1. MgTiO3 (Cmcm): r2SCAN meta-GGA mean atomic volume 10 Å^3/atom; vs expt.: MgTiO3 (R-3): volume = 10.26 Å³/atom (diffraction)
2. Ti2InO (P63/mmc, no. 194): optB86b-vdW mean atomic volume 14 Å^3/atom
3. Nb2IrZn (P4/mmm, no. 123): WC mean atomic volume 16 Å^3/atom
4. Cs2CaICl3 (Immm, no. 71): r2SCAN meta-GGA mean atomic volume 41 Å^3/atom
5. BaSr2CaO4 (Cmmm, no. 65), -0.8% biaxial strain in the (001) plane: DFT-LDA mean atomic volume 16 Å^3/atom
6. Cd4SnS5 (I4/mmm), at 0.5 GPa: r2SCAN meta-GGA mean atomic volume 21 Å^3/atom
7. rock-salt LaO (Fm-3m), +3% biaxial strain in the (001) plane: LAK mean atomic volume 19 Å^3/atom
8. BaSrCdAs2 (Cmc21, no. 36): r2SCAN+D3(BJ)-ATM mean atomic volume 30 Å^3/atom
9. ZnCrF6 (R-3, no. 148), +2.4% uniaxial strain along [0001]: DFT (PBEsol) mean atomic volume 12 Å^3/atom
10. FeCoNi4 (Pmm2, no. 25): MEAM (force field) mean atomic volume 11 Å^3/atom
11. Ir3Ga2Al (P4/mmm, no. 123): r2SCAN+SOC mean atomic volume 14 Å^3/atom
12. In3GaSe2S2 (R3m, no. 160), +1.5% uniaxial strain along [11-20]: HSE06+D3(BJ) mean atomic volume 26 Å^3/atom
13. Cs2CaTe2 (Ibam, no. 72): HSE06 hybrid DFT mean atomic volume 51 Å^3/atom
14. Na2SiTeO6 (R3, no. 146): vdW-DF3-opt1 mean atomic volume 12 Å^3/atom
15. KAgO2 (Pmmm, no. 47): N12 mean atomic volume 16 Å^3/atom
16. Y2ZnAl6 (C2/m): optPBE-vdW mean atomic volume 19 Å^3/atom
17. MgZn2Se3 (Cm, no. 8): PET-MAD-S 1.6 (machine-learned potential) mean atomic volume 24 Å^3/atom
18. NaAsS2 (C2/c, no. 15): N12 mean atomic volume 22 Å^3/atom; vs expt.: NaAsS2 (P21/c): volume = 23.00 Å³/atom (diffraction)
19. LaAuSe2 (Pnnm, no. 58), -1.5% biaxial strain in the (010) plane: HSE06 hybrid DFT mean atomic volume 29 Å^3/atom
20. Au3Ag2 (Immm, no. 71): SevenNet-0 (machine-learned potential) mean atomic volume 18 Å^3/atom
21. Ge3Si2C (P3m1, no. 156): SevenNet-0 (machine-learned potential) mean atomic volume 18 Å^3/atom
22. B2NP (Pmn21, no. 31), -0.75% uniaxial strain along [010]: r2SCAN meta-GGA mean atomic volume 9 Å^3/atom
23. TaMoInC (P-3m1, no. 164): DFT-LDA mean atomic volume 15 Å^3/atom
24. NaMgZnBO3Br2 (R3, no. 146): vdW-DF-cx mean atomic volume 22 Å^3/atom